Calculated properties

Calculations on K5NaMnCl8 (Immm) with DFT (PBEsol) yield a magnetic moment per atom of 0.3 μB per atom.
Calculations on rutile vanadium(IV) oxide (001) (P4_2/mnm) (7.1 Å thin film) with optB86b-vdW+U yield a magnetic moment per atom of 0.3 μB per atom.
With DFT (PBEsol), we obtain for bcc elemental iron (110) (Im-3m) (11.9 Å thin film) a magnetic moment per atom of 2.3 μB per atom.
With DFT (PBE), we obtain for Ru6LaDyBC3 (P-6m2) a magnetic moment per atom of 0.4 μB per atom.
Calculations on the (001) surface of Mn2CoO3 (Immm) (17.8 Å film) with DFT (PBEsol) yield a magnetic moment per atom of 1.9 μB per atom.
In experiments on Fe0.5Ni0.5 (alloy, Fm-3m), the saturation moment per atom is 1.65 μB (magnetisation). Calculations on NiFe (C2/m) with DFT (PBE) yield a magnetic moment per atom of 1.6 μB per atom.
With DFT (PBEsol), we obtain for RuHfSr2O6 (I4/m) a magnetic moment per atom of 0.2 μB per atom.
With DFT-LDA, we obtain for a 2D slab of VZr2Se6 a magnetic moment per atom of 0.1 μB per atom.
With r2SCAN+rVV10, we obtain for NiCo2Fe3 (11-20) (P-3m1) (8.0 Å thin film) a magnetic moment per atom of 2.2 μB per atom.
Calculations on a 2D slab of Fe2PBr (P4mm) (N = 3 layers) with PBE+D3(BJ) yield a magnetic moment per atom of 1.2 μB per atom.
Calculations on Co2Fe (0001) (P-3m1) (18.5 Å thin film) with DFT (PBE) yield a magnetic moment per atom of 1.9 μB per atom.
With DFT (PBEsol), we obtain for GaPtFeMn (F-43m) a magnetic moment per atom of 1.3 μB per atom.
Calculations on the (111) face of cobalt metal (Co) (Fm-3m) (10.2 Å thin film) with revPBE yield a magnetic moment per atom of 1.7 μB per atom.
With HSE06 hybrid DFT, we obtain for a 2D slab of Zn2MnMgCl8 a magnetic moment per atom of 0.4 μB per atom.
With r2SCAN meta-GGA, we obtain for Ni2Pt3Co (P4/mmm) a magnetic moment per atom of 0.8 μB per atom.
Calculations on Mn3Si (Fm-3m) with DFT (PBE) (remark: doubtful) yield a magnetic moment per atom of 0.3 μB per atom.